DFT results

Crystal & Space group & System & Functional & Remark & Result & measured \\
\hline
Si & P2221 & neutral Si vacancy (site 5 of 7), 72-atom cell & HSE06 & - & mean outward NN displacement Δr around the defect -0.215 Å; max. displacement of host atoms 0.402 Å & - \\
(100) Mg2N2Zn surface & I4/mmm & 6.3-Å-thick slab & GAM & - & surface energy σ 1.17 J/m² & - \\
BaPo (barium polonide) & Fm-3m & - & r2SCAN & - & lattice parameter along the a axis 7.202 Å & a = 7.119 Å \\
(110) ordered Mg0.8Zn0.2Cu surface & P4/mmm & 4.4-Å-thick slab & HSE06 & - & work function 3.53 eV & - \\
SnGe6Si9 & Pm & - & GFN1-xTB (tight binding) & - & calculated occupied-unoccupied gap 0.000 eV & - \\
(101) AgVZr surface & P4/nmm & 11.8-Å-thick slab & r2SCAN & - & surface energy σ 1.77 J/m² & - \\
(010) AsP5Y6 surface & C2/m & 11.9-Å-thick slab & HSEsol & - & work function 3.90 eV & - \\
SbScSr & I4/mmm & Ti on the Sc site, substitution level 1/10 & GAM & - & density of states N(E) averaged over approximately E_F ± 0.4 eV 1.152 states/eV per atom; total spin magnetic moment of the cell 0.011 Bohr magnetons; largest local magnetic moment (spin contribution) 0.003 Bohr magnetons & - \\
ordered Ga0.625Al0.375As0.25Sb0.75 & Pm & Ge on the As site (next to 2 Al and 2 Ga), substitution level 1/4 & PBEsol+D3(BJ) & - & calculated occupied-unoccupied gap 0.000 eV & - \\
CuIrPdTi & F-43m & Ni on the Ir site, substitution level 1/8 & PBEsol & - & density of states N(E) averaged over approximately E_F ± 0.4 eV 0.446 states/eV per atom & - \\
CTaZr & C2/m & - & PBEsol & - & lowest Γ-point phonon frequency excluding acoustic modes (imaginary reported as negative) 134.0 cm-1 & - \\
AuI (gold(I) iodide) & Fddd & - & DD-r2SCANH & - & calculated largest energy gap near the Fermi level 3.155 eV; calculated occupied-unoccupied gap 3.155 eV & - \\
BCPdY & - & slab cut parallel to the (100) plane, around 9 Å in thickness, indices relative to the ordered structure's axes, outermost Pd exchanged for Pt & r2SCAN & - & density of states N(E) averaged over approximately E_F ± 0.2 eV 0.229 states/eV per atom & - \\
ordered Ga0.25Al0.75Sb & P3m1 & neutral Al on the Sb site (site 4 of 4), 32-site supercell & vdW-DF2 & - & calculated occupied-unoccupied gap 0.000 eV & - \\
Ni4ZnO5 & C2/m & neutral O vacancy (next to 4 Ni and 2 Zn), 30-atom cell, from the pure elements & PBEsol & not the ground state; doubtful & formation enthalpy 1.61 eV & - \\
(100) Au3Cu7 surface & C2/m & 19.9-Å-thick slab & r2SCAN+SOC & doubtful: it includes the strain energy of another functional's geometry & surface energy σ 1.47 J/m² & - \\
Ba2CuO8P2 & - & slab cut parallel to the (001) plane, roughly 13 angstroms thick & r2SCAN & not the ground state & ionization energy 5.58 eV & - \\
La2Mo2O7 & I4_1/amd & N on the O site (next to 4 La), substitution level 1/28 & HSE06 & - & spin polarization P close to the Fermi level 100 %; total spin magnetic moment of the cell 15 Bohr magnetons & - \\
enargite-type copper selenophosphate & - & Sn on the P site, substitution level 1/4 & r2SCAN & - & lattice parameter along the a axis 7.721 Å; unit-cell parameter b 6.728 Å; cell length c 6.439 Å; ⟨d⟩ from the doped site to its 4 NNs 2.545 Å; ΔV/V (per-atom volumes) 2.475 % & - \\
Cu4O8Pd & F-43m & - & WC & - & density of states N(E) averaged over approximately E_F ± 0.4 eV 1.072 states/eV per atom; largest local magnetic moment (spin contribution) 0.000 Bohr magnetons & - \\
HfSe2Te4Zr2 & P1 & I on the Te site (site 1 of 4), substitution level 1/16 & r2SCAN & doubtful: it includes the strain energy of another functional's geometry & energy of substitution -0.24 eV & - \\
Ruddlesden-Popper strontium orthotitanate & - & Ca on the Sr site, substitution level 1/10 & r2SCAN & - & calculated largest energy gap near the Fermi level 2.426 eV; calculated occupied-unoccupied gap 2.426 eV & undoped Sr2TiO4 (I4/mmm): band gap = 3.5 eV (powder, UV-Vis against BaSO4) \\
CaIn6Sn & P4/mmm & neutral vacant In site (site 1 of 2), 32-site supercell & r2SCAN & - & mean outward NN displacement Δr around the defect -0.047 Å; max. displacement of host atoms 0.369 Å & - \\
ordered ZnSe0.8Te0.2 & Imm2 & - & r2SCAN & - & lattice parameter along the a axis 4.075 Å; unit-cell parameter b 20.36 Å; cell length c 5.744 Å & - \\
Hg2MgTe3 & Cm & I on the Te site (next to 2 Hg and 2 Mg), substitution level 1/18 & AM05 & doubtful: it includes the strain energy of another functional's geometry & energy of substitution 0.35 eV & - \\
(100) C2CaRhRu surface & I-4m2 & 11.1-Å-thick slab & PBEsol & - & calculated E_gap 0.00 eV & - \\
K2CuPbN6O12 & Fmmm & neutral Cu interstitial, 44-atom cell, from the pure elements & optPBE-vdW & doubtful: it includes the strain energy of another functional's geometry & formation enthalpy 1.33 eV & - \\
(100) CoGe2RuY surface & I-4m2 & 6.1-Å-thick slab & PBEsol & - & average nearest-neighbor distance 2.463 Å; distance between the top and bottom atomic planes of the slab 4.297 Å; minimum interatomic distance 2.269 Å & - \\
TiVGe & I4/mmm & (001) surface, 20.8 Å film & r2SCAN & - & surface energy σ 1.73 J/m² & - \\
SrCa2Au3 & P4/mmm & - & r2SCAN+SOC & - & density of states N(E) averaged over approximately E_F ± 0.2 eV 0.611 states/eV per atom & - \\
CuH2Ti2 & I4/mmm & - & PBEsol & - & density of states N(E) averaged over approximately E_F ± 0.2 eV 0.665 states/eV per atom; modulus of rigidity (Hill average) 26.90 GPa; VRH Young's modulus 76.13 GPa; elastic stiffness coefficient c11 163.1 GPa; elastic stiffness coefficient c12 150.9 GPa; elastic stiffness coefficient c13 136.1 GPa & - \\
NpOSe & P4/nmm & (100) surface, 9.5 Å film & PBEsol+U & - & ionization energy 5.10 eV & - \\